When nickel nitride (Ni3N) (P6322, #182) (-1% biaxial strain in the (0001) plane) is calculated with PET-OMat-S (machine-learned potential), the mean atomic volume is 9.8 A^3/atom.
We ran DFT-r2SCAN on HoOs2Sn2 (I4/mmm, #139) and found that its mean atomic volume is 21.5 A^3/atom.
When Ca3Fe2O6 (I4/mmm, #139) is calculated with DFT (LDA), the mean atomic volume is 11.0 A^3/atom.
When BiSc6AlN8 (Pmm2, #25) is calculated with MACE-MPA-0 (machine-learned potential), the mean atomic volume is 11.8 A^3/atom.
We ran DFT-PBEsol on In3Al2As4Sb (Cm) and found that its mean atomic volume is 27.1 A^3/atom.
We ran DFT (LDA) on ScSbSeTe2 (C2/m, #12) and found that its mean atomic volume is 27.7 A^3/atom.
When double perovskite Cs2AgSbCl6 (Fm-3m) (-2% uniaxial strain along [001]) is calculated with DFT-PBE, the mean atomic volume is 31.7 A^3/atom. In experiments on unstrained Cs2AgSbCl6 (Fm-3m), the volume is 30.32 Å³/atom (213 K, diffraction).
When SbFe3O6 (R3) is calculated with DFT-PBEsol, the mean atomic volume is 10.7 A^3/atom.
We ran PBE+D3(BJ) on Zr3Se2S4 (P-1, #2) and found that its mean atomic volume is 22.6 A^3/atom.
When ordered PtGe0.25Si0.75 (Pmc21, #26) (-2% uniaxial strain along [010]) is calculated with DFT-r2SCAN, the mean atomic volume is 15.4 A^3/atom.
When copper zinc silicon sulfide (Cu2ZnSiS4) (Pmn21, #31) is calculated with DFT-PBEsol, the mean atomic volume is 17.6 A^3/atom. Experiment gives Cu2ZnSiS4 (Pmn21) a volume of 18.26 Å³/atom (296 K, diffraction).
When InGaO3 (Cm, #8) (+3% uniaxial strain along [001]) is calculated with MACE-MPA-0 (machine-learned potential), the mean atomic volume is 12.5 A^3/atom. When unstrained InGaO3 (P63/mmc) is measured, the volume is 11.42 Å³/atom (diffraction).
We ran DFT-r2SCAN on scheelite SrWO4 (I41/a) (-3% biaxial strain in the (001) plane) and found that its mean atomic volume is 14.3 A^3/atom.
We ran rev-vdW-DF2 on AlBN2 (P-6m2, #187) and found that its mean atomic volume is 11.2 A^3/atom.
We ran DFT-PBEsol on Ta2NbC3 (Immm, #71) (-2.4% uniaxial strain along [100]) and found that its mean atomic volume is 10.8 A^3/atom.
We ran DFT-PBEsol on PdAgCu2 (P4/mmm) (-1.5% biaxial strain in the (001) plane) and found that its mean atomic volume is 13.4 A^3/atom.
When cubic BTO (Pm-3m, #221) is calculated with PET-OMat-S (machine-learned potential), the mean atomic volume is 13.1 A^3/atom. Experiment gives it a volume of 12.86 Å³/atom (diffraction).
When cubic perovskite lead hafnate is calculated with DFT-PBE, the mean atomic volume is 14.1 A^3/atom. As measured, PbHfO3 (Pbam) has a volume of 14.12 Å³/atom (diffraction).
We ran PET-OMAD-S (machine-learned potential) on TiPdGe2 (Pmn21, #31) and found that its mean atomic volume is 15.6 A^3/atom.
We ran DFT-PBE on Ti2CuAl3 (Cm, #8) (-0.75% biaxial strain in the (010) plane) and found that its mean atomic volume is 15.3 A^3/atom.
When LiFeAl10O17 (R3m, #160) is calculated with PBE+U, the mean atomic volume is 11.3 A^3/atom.
When L12 FeNi3 (Pm-3m, #221) (-1% biaxial strain in the (001) plane) is calculated with EAM (force field), the mean atomic volume is 10.3 A^3/atom. In the lab, unstrained FeNi3 (Pm-3m) shows a volume of 11.14 Å³/atom (diffraction).
We ran SevenNet-0 (machine-learned potential) on HgZnSTe (P3m1) and found that its mean atomic volume is 28.2 A^3/atom.
When ordered AlSe0.5S0.5 (P-6m2, #187) is calculated with MACE-MPA-0+D3(BJ) (machine-learned potential), the mean atomic volume is 22.8 A^3/atom.